{"compound": "ordered Ni₂Hf₀.₅Zr₀.₅Si₂", "space_group": "Cmmm", "method": "r2SCAN meta-GGA", "calculated bandgap energy [eV]": 0.00}
{"compound": "Al₂Cu₉Ru", "space_group": "P-3m1", "method": "DFT (PBEsol)", "calculated bandgap energy [eV]": 0.00}
{"compound": "halite (sodium chloride)", "system": "at the lattice parameters of AgCl", "method": "GW (G₀W₀@PBE)", "calculated bandgap energy [eV]": 8.27, "expt.": "unstrained NaCl (Fm-3m): band gap = 8.6 eV (298 K)"}
{"compound": "ordered ScTa₀.₅Nb₀.₅O₄", "space_group": "P2", "system": "-1.2% [100] uniaxial strain", "method": "HSE06 hybrid DFT", "calculated bandgap energy [eV]": 5.25}
{"compound": "Cd3PbS4", "space_group": "Cmmm", "method": "r2SCAN meta-GGA", "calculated bandgap energy [eV]": 0.00}
{"compound": "hcp zinc", "space_group": "P6₃/mmc", "system": "at 2 gigapascals", "method": "vdW-DF-cx", "calculated bandgap energy [eV]": 0.00, "expt.": "Zn (P63/mmc) at ambient pressure: band gap = 0 eV (a metal, no gap)"}
{"compound": "NbZrSc₄Ba₂O₁₂", "space_group": "Pm", "method": "r2SCAN meta-GGA", "calculated bandgap energy [eV]": 0.00}
{"compound": "WVSe2Te2", "space_group": "P-6m2", "method": "vdW-DF-C09", "calculated bandgap energy [eV]": 0.00}
{"compound": "ordered Cd₀.₂₅Zn₀.₇₅S₀.₂₅Te₀.₇₅", "space_group": "Pm", "system": "(001) plane strained biaxially by +2%, remaining dimensions unchanged", "method": "DFT (PBE)", "calculated bandgap energy [eV]": 0.64}
{"compound": "Nb₂O₅ (niobium pentoxide)", "space_group": "I4/mmm", "method": "r2SCAN meta-GGA", "calculated bandgap energy [eV]": 1.41, "expt.": "Nb2O5 (phase not stated): band gap = 3.4 eV (n-type)"}
{"compound": "Ga₄InBN₆", "space_group": "Cm", "method": "DFT (PBEsol)", "calculated bandgap energy [eV]": 1.40}
{"compound": "AlGa₅N₆", "space_group": "P31m", "system": "ε_biax = +4.5% in the (0001) plane", "method": "r2SCAN meta-GGA", "calculated bandgap energy [eV]": 2.21}
{"compound": "Nb₂ScRbO₆", "space_group": "I-42m", "system": "at the lattice parameters of RbScRu₂O₆", "method": "DFT (PBEsol)", "calculated bandgap energy [eV]": 0.00}
{"compound": "YP (yttrium phosphide)", "space_group": "F-43m", "method": "HSE06 hybrid DFT", "calculated bandgap energy [eV]": 2.37, "expt.": "YP (Fm-3m): band gap = 1.0 eV"}
{"compound": "CoNi3SiGe3", "space_group": "Pm", "method": "WC", "calculated bandgap energy [eV]": 0.00}
{"compound": "SnBi4Te7", "space_group": "P-3m1", "method": "HSE06@PBE", "remark": "doubtful: the step to a band edge, which was taken from another method's bands, may not hold here", "calculated bandgap energy [eV]": 0.55}